Calculated properties

According to DFT (r2SCAN), Pb2ZrCaO6 in F-43m has an electron effective mass of 0.35 m_0.

At the DFT-LDA level, μ-Co7Nb6 in R-3m shows a near-Fermi-level density of states (DOS, window half-width ≈ 0.4 eV) of 1.430 states/eV per atom and a maximum spin magnetic moment on a single atom of 0.000 Bohr magnetons.

According to SCAN, VKSe2O8 in C2/m has a net spin moment of 0.17 μ_B/atom.

At the DFT-LDA level, Al4Te2SeS in R3m shows a ΔEf of -0.51 eV/atom.

At the SevenNet-l3i5 (machine-learned potential) level, ZrIrAl in P-62m shows a shear modulus (VRH average) of 17.85 GPa, a Young's modulus E in the Hill approximation of 51.44 GPa, a C11 of 210.2 GPa, a C12 of 166.8 GPa, a C13 of 148.2 GPa and a C33 of 133.4 GPa.

At the PET-MAD-S 1.6 (machine-learned potential) level, HgSn2MgTe4 in P2/m shows a lowest ω_opt(Γ) (< 0 if imaginary) of 31.23 cm-1.

At the r²SCAN+D3(BJ) level, N (nitrogen) in P6_3/mmc (at p = 0.5 GPa) shows an onset energy of strong light absorption (abs. coeff. 10/μm) of 8.061 eV, a R at 589 nm of 3.241 %, a RI at 589 nm of 1.439, an imaginary part of the refractive index at 589 nm of 0.000, a RI at 193 nm of 1.585 and an imaginary part of the refractive index at 193 nm of 0.000. In the lab, N2 (solid) at ambient pressure shows a refractive index of 1.22 (4 K).

According to HISS, InGa6P7 in R3 has a computed Eg^dir of 2.931 eV and a hole eff. mass (directional harmonic avg.) of 0.231 m_0.

At the rev-vdW-DF2 level, WMo3Se8 in R3m shows a computed energy gap of 0.88 eV.

According to optB88-vdW, Mg7PbS6Se2 in P3m1 (remark: doubtful: it includes the strain energy of another functional's geometry) has a ΔEf of -1.49 eV/atom.

According to DFT (r2SCAN), BaCu3O4 in Cmmm (-2.25% uniaxial strain along [100]) (remark: doubtful: the cells may be in different spin or electronic states, so their differences needn't come from the stated change) has a unit cell dimension b of 11.10 Å, a c-axis lattice parameter of 3.981 Å, a mass per unit volume of 5.464 g/cm3, a mean NN distance of 2.022 Å, a shortest Cu–neighbor distance in the first coordination shell of 1.903 Å and a first-shell Cu bond distance (max.) of 1.951 Å. In the lab, BaCu3O4 (Cmmm) shows a = 5.5, b = 10.98 Å (X-ray diffraction, on the paper's own axes).

According to DFT-LDA, TiMnTe4 in C2/m (at 8 GPa) has a near-Fermi-level density of states (DOS, window half-width ≈ 0.2 eV) of 0.655 states/eV per atom, a near-EF spin polarization of -8.55 % and a maximum spin magnetic moment on a single atom of 2.582 Bohr magnetons.

At the TPSS level, CoIrRu in Pmm2 (remark: doubtful) shows a ΔEf of 0.08 eV/atom.

At the r²SCAN+SOC level, Ga2AlSn6N3 in C2/m (remark: doubtful: it includes the strain energy of another functional's geometry) shows a ΔEf of 0.45 eV/atom.

At the DFT (r2SCAN) level, TaNbMn2Cr2 in Imm2 (on the lattice of TaNbV2Cr2) (remark: doubtful) shows a net spin moment of 0.50 μ_B/atom.

According to hybrid DFT (HSE06), Mg3BN3 (magnesium boron nitride) in P4/mmm (uniaxial strain ε = +0.5% along [001]) has a computed energy gap of 1.38 eV.

According to HSE06+D3, C20H14N2 in P-1 (at p = 1 GPa) has a computed energy gap of 2.78 eV.

According to rev-vdW-DF2, In2Pu in P6/mmm (remark: not the ground state) has a net spin moment of 1.89 μ_B/atom.

According to SevenNet-0 (machine-learned potential), Co2RhInC in P4/mmm has a shear modulus (VRH average) of 53.33 GPa, a Young's modulus E in the Hill approximation of 147.9 GPa, a C11 of 312.1 GPa, a C12 of 154.0 GPa, a C13 of 165.9 GPa and a C33 of 381.0 GPa.

According to Stillinger-Weber (force field), Zn4HgS2Se3 in R3m (ε_biax = -1.6% in the (10-10) plane) has a cell volume per atom of 22.2 A^3/atom.

According to DFT (PBEsol), Al2Ga2NAs3 in Cm has a cell volume per atom of 19.0 A^3/atom.

According to DFT (PBEsol), RuKO3 in Pm-3m has a Hill-averaged Poisson ratio of 0.267, a longitudinal wave velocity of the polycrystalline aggregate of 7.731 km s⁻¹, a polycrystalline shear wave velocity of 4.359 km s⁻¹ and a θD^el of 640.3 K.

According to SevenNet-0 (machine-learned potential), AgNiCo8 in P3m1 (ε_biax = +3% in the (11-20) plane) has a strain energy per atom of 16.65 meV atom⁻¹ and an average in-plane normal stress (+ tensile, − compressive) of 7.437 GPa.

According to PET-OMAD-S (machine-learned potential), Ba4Mg3Zn in P4/mmm has a cell volume per atom of 37.1 A^3/atom.